Formula & Symmetry & System & Functional & Result & experimental value \\
\hline
Nb$_2$Pt & I4/mcm & -1.6% biaxial strain in the (001) plane & GGA-PBEsol & lowest optical phonon at the zone centre (negative if imaginary) 91.47 cm⁻¹ & - \\
wurtzite indium monophosphide & - & - & GGA-PBEsol & lowest optical phonon at the zone centre (negative if imaginary) 50.16 cm⁻¹ & - \\
HgMg$_3$Se$_3$Te & P3m1 & +2.4% biaxial strain in the (11-20) plane & r²SCAN & lowest optical phonon at the zone centre (negative if imaginary) 24.83 cm⁻¹ & - \\
ε-InSe & P-6m2 & at 2 GPa & rev-vdW-DF2 & lowest optical phonon at the zone centre (negative if imaginary) 25.32 cm⁻¹; mean lattice thermal conductivity at 300 K 5.282 W/(m K); lattice thermal conductivity across the c axis at 300 K 6.726 W/(m K); lattice thermal conductivity along the c axis at 300 K 2.394 W/(m K); mean lattice thermal conductivity at 300 K with a single isotope of each element 5.371 W/(m K) & InSe (R3m) at ambient pressure: thermal conductivity = 8.5 W/(m K) (in the basal plane, 295 K, beam-offset time-domain thermoreflectance); InSe (γ, R3m) at ambient pressure: thermal conductivity = 8.5 W/(m K) (in the basal plane), thermal conductivity = 1.74 W/(m K) (along c) \\
CoPdNi$_4$ & P3m1 & -1.2% uniaxial strain along [11-20] & EAM (force field) & lowest optical phonon at the zone centre (negative if imaginary) 56.91 cm⁻¹ & - \\
Cs2AgBiCl6 double perovskite & Fm-3m & -0.8% biaxial strain in the (001) plane & GGA-PBEsol & lowest optical phonon at the zone centre (negative if imaginary) -25.52 cm⁻¹; mean electronic relative permittivity 4.509; long-wavelength refractive index (mean over directions) 2.123; birefringence (extraordinary less ordinary index) -0.026 & - \\
Ag$_4$TiTe$_4$ & I$\bar{4}$2m & -3% biaxial strain in the (110) plane & r²SCAN & lowest optical phonon at the zone centre (negative if imaginary) 24.37 cm⁻¹; mean electronic relative permittivity 9.626; long-wavelength refractive index (mean over directions) 3.103 & - \\
K$_2$SnHfSe$_4$ & P2/m & +1.12% shear strain between [100] and [010] & GGA-PBEsol & lowest optical phonon at the zone centre (negative if imaginary) 55.46 cm⁻¹ & - \\
Ba$_4$AsTe$_2$I & I4/mmm & - & r²SCAN & lowest optical phonon at the zone centre (negative if imaginary) 40.41 cm⁻¹ & - \\
AgZn3InS5 & P1 & at 4 GPa & r²SCAN & lowest optical phonon at the zone centre (negative if imaginary) 40.63 cm⁻¹; mean electronic relative permittivity 5.809; long-wavelength refractive index (mean over directions) 2.410 & AgZn3InS5 (phase not stated) at ambient pressure: refractive index = 2.46 (at 532 nm, in the basal plane, 298 K) \\
YCu$_4$Zn$_2$ & I4/mmm & +2.25% biaxial strain in the (001) plane, other dimensions held & SevenNet-0 (machine-learned potential) & lowest optical phonon at the zone centre (negative if imaginary) 83.78 cm⁻¹ & - \\
VCo$_3$Al$_2$ & P4/mmm & - & r²SCAN & lowest optical phonon at the zone centre (negative if imaginary) 152.4 cm⁻¹ & - \\